[r2SCAN meta-GGA] monoclinic Ca2NiN2 [C2/m, no. 12], -1% uniaxial strain along [010]: volume = 15 Å³ per atom [measured: unstrained Ca2NiN2 (I4/mmm): volume = 15.56 Å³/atom (297 K, diffraction)]
[DFT (PBEsol)] tetragonal Ba8LaYC10 [P4, no. 75], on the lattice of Ba8LaYO10: density of states within about 0.4 eV of the Fermi level = 0.953 states/eV per atom
[DFT (PBEsol)] tetragonal Mn5B3 [I4/mcm, no. 140]: energy of formation = -0.5 eV per atom
[r2SCAN meta-GGA] Ru2Co3Ni2 [R3m] (remark: not the ground state): energy of formation = 0.2 eV per atom
[GAM] trigonal Ba3TiAl2O9 [P-3m1, no. 164]: volume = 13 Å³ per atom
[DFT (PBEsol)] monoclinic Ca2MnS3 [C2/m, no. 12]: largest spin moment on one atom = 4.222 μB
[DFT (PBEsol)] Hf2CoCu3Al2 [P3m1], +1.6% uniaxial strain along [11-20]: calculated band gap = 0.0 eV
[r2SCAN meta-GGA] hexagonal Ta2IrAl3 [P63/mmc, no. 194], at 4 GPa: calculated band gap = 0.0 eV
[r2SCAN meta-GGA] tetragonal GdSc2ZnN [P4/mmm, no. 123]: volume = 19 Å³ per atom
[HSE06 hybrid DFT] tetragonal CuPTe3 [P42/mnm, no. 136], -0.75% biaxial strain in the (001) plane: density of states within about 0.4 eV of the Fermi level = 0.327 states/eV per atom
[PBEsol+SOC] orthorhombic Ag2CuF4 [Cmce, no. 64], +1% biaxial strain in the (001) plane: largest spin moment on one atom = 0.644 μB, largest orbital moment on one atom, in size = 0.065 μB
[PBEsol+DMFT] LaNiSn2 [Cmcm], -0.8% biaxial strain in the (001) plane: largest lasting moment of a d shell in the paramagnet = 0.051 μB, largest instantaneous moment of a d shell = 0.952 μB, mass enhancement of the quasiparticles = 1.119
[DFT (PBEsol)] trigonal Rh4NiCu [P3m1, no. 156], -0.8% uniaxial strain along [0001]: volume = 13 Å³ per atom
[LAK] L21 TiRu2Al: energy of formation = -0.9 eV per atom
[r2SCAN meta-GGA] cubic CoAg7 [Fm-3m, no. 225] (remark: not the ground state): density of states within about 0.2 eV of the Fermi level = 0.289 states/eV per atom, spin polarisation near the Fermi level = -6.98 %, largest spin moment on one atom = 1.949 μB
[r2SCAN meta-GGA] CuC2N3 [Pnma] (remark: doubtful): hole mass (harmonic mean over directions) = 2.497 m_e
[r2SCAN meta-GGA] monoclinic Fe2Co3Mn4 [C2/m, no. 12], on the lattice of Fe2Co3Pt4: net moment = 2.9 μB per atom
[MACE-MPA-0 (machine-learned potential)] InAl3PSb3 [Pmm2]: bulk modulus = 56 GPa
[r2SCAN+rVV10] trigonal HfZrPtTe6 [P3m1, no. 156]: density of states within about 0.2 eV of the Fermi level = 0.228 states/eV per atom
[BEEF-vdW] rhombohedral Fe3Co2Al3 [R3m, no. 160], at 6 GPa: net moment = 0.4 μB per atom
[r2SCAN+D3(BJ)] trigonal Hf2SnS5Te [P3m1, no. 156] (remark: doubtful: the average over energy may be far from the value at the Fermi level itself, and can even change the other way): density of states within about 0.2 eV of the Fermi level = 0.126 states/eV per atom
[TM] tetragonal VNi2Si2 [I4/mmm, no. 139]: net moment = 0.2 μB per atom
[SevenNet-0 (machine-learned potential)] monoclinic ordered In0.625Ga0.375Sb [C2/m, no. 12]: volume = 27 Å³ per atom
[MS-B86bl] Pb3BeS4 [P4/mmm]: volume = 25 Å³ per atom
[rev-vdW-DF2] monoclinic HgTeSe2 [C2/m, no. 12]: lattice constant b = 4.019 Å, lattice constant c = 7.466 Å, density = 7.334 g/cm³, β of the conventional cell = 108.5 °
[r2SCANh] monoclinic ordered Hf0.5Zr0.5S1.25Se0.75 [Pm, no. 6], +1.5% shear strain between [100] and [010]: calculated band gap = 1.3 eV
[HSE06 hybrid DFT] orthorhombic Ag3AsS4 [Pmn21, no. 31], +2% biaxial strain in the (100) plane, other dimensions held: calculated band gap = 1.6 eV
[DFT (PBEsol)] tetragonal PtPdSi2 [P4/mmm, no. 123]: density of states within about 0.2 eV of the Fermi level = 0.359 states/eV per atom, mean Fermi velocity = 8.659 10⁵ m/s, energy relative to the Fm-3m structure = 22.64 meV/atom
[r2SCAN+D3(BJ)] hexagonal WSnS2Se2 [P-6m2, no. 187]: energy of formation = -0.4 eV per atom
[DFT (PBEsol)] hexagonal FeMg6Ge2 [P-62m, no. 189], -1.5% biaxial strain in the (11-20) plane: volume = 18 Å³ per atom
[GW (G₀W₀@r2SCAN)] rhombohedral ordered In0.75Ga0.25Se [R3m, no. 160], -1% biaxial strain in the (0001) plane: calculated smallest direct gap = 1.699 eV
[HSE06 hybrid DFT] KNa2P [Pmmn]: volume = 28 Å³ per atom